[r2SCAN] Hf3MnIr2 (Cmmm): average volume per atom = 16.8 Å³/atom
[HSE06] Zn3In2Te6 (zinc indium telluride) (#146): average volume per atom = 32.5 Å³/atom
[r2SCAN+rVV10] Ba3ZnO4 (barium zinc oxide) (#167): average volume per atom = 18.4 Å³/atom
[r2SCAN+rVV10] LaNbGe3 (lanthanum niobium germanide) (#194): average volume per atom = 20.6 Å³/atom
[r2SCAN] ZnCuAgGeTe4 (#82): average volume per atom = 28.9 Å³/atom
[r2SCAN] Y3ZrN4 (yttrium zirconium nitride) (#65): average volume per atom = 13.8 Å³/atom
[HSE06] SrZn2As2O8 (#14): average volume per atom = 15.2 Å³/atom; vs observed: volume = 14.89 Å³/atom (diffraction)
[r2SCAN] LiMg3Pb2 intermetallic (#224): average volume per atom = 26.2 Å³/atom